DFT results

We ran MACE-MPA-0 (machine-learned potential) on tetragonal ordered InSb<sub>0.5</sub>As<sub>0.5</sub> (space group P-4m2, No. 115) (remark: without LO-TO splitting) and found that its highest optical phonon frequency at Γ is 200 cm^-1. As measured, unstrained Mo2 Re1 (phase not stated) has a band gap of 0 eV (a metal, no gap). When orthorhombic Mo2 Re1 (space group Fmmm, No. 69) (-1% isotropic strain within the (001) plane) is calculated with PBEsol, the calculated energy band gap is 0.00 eV. When Al2NP (space group P-6m2) is calculated with rVV10 (remark: without LO-TO splitting), the highest optical phonon frequency at Γ is 728 cm^-1. We ran rVV10 on trigonal Mo1 Se8 Sn3 (space group P-3m1, No. 164) and found that its enthalpy of formation is -0.26 eV/atom. When orthorhombic ordered Mg<sub>0.25</sub>Zn<sub>0.75</sub>S (space group Pmm2, No. 25) (+3% isotropic strain within the (001) plane) is calculated with PBE, the conduction-band effective mass is 0.19 mₑ. In experiments on unstrained Ga1 N1 (P63mc), the volume is 11.52 Å³/atom (diffraction). We ran MACE-MPA-0+D3(BJ) (machine-learned potential) on Ga1 N1 (-3% isotropic strain within the (11-20) plane) and found that its atomic volume is 11.0 Å3/atom. When trigonal ordered In<sub>0.5</sub>Ga<sub>0.5</sub>N (space group P3m1, No. 156) (under +1.2% shear between [0001] and [1-100]) is calculated with GFN1-xTB (tight binding), the strain energy per atom is 0.213 meV per atom and the shear stress τ is 0.379 GPa. We ran PBE on Fe2OS (space group R-3m) (on the lattice of Co2OS) and found that its nearest-neighbor distance averaged over all atoms is 2.198 angstrom and its Fe-site bond length averaged over the 6 nearest neighbours is 2.250 angstrom. When InAl3O6 (space group Cm) is calculated with SevenNet-l3i5 (machine-learned potential), the enthalpy of formation is -2.51 eV/atom. When trigonal Al2 N3 Sc1 (space group P3m1, No. 156) is calculated with CHGNet 0.3.0+D3(BJ) (machine-learned potential), the min. optical phonon freq. at Γ (imag. as negative) is 108.8 cm^-1. When trigonal Mo1 Ru1 (space group P3m1, No. 156) is calculated with PBEsol, the electronic DOS in a window of about ±0.2 eV centered on the Fermi energy is 0.902 states/eV per atom. We ran PBEsol on forsterite (Mg<sub>2</sub>SiO<sub>4</sub>) (space group Pnma, No. 62) (ε = -4.5% along [100], all other strain components zero) and found that its hole conductivity effective mass (directional harmonic mean) is 1.931 mₑ, its strain energy per atom is 14.59 meV per atom and its uniaxial tensile stress (negative in compression) is -9.883 GPa.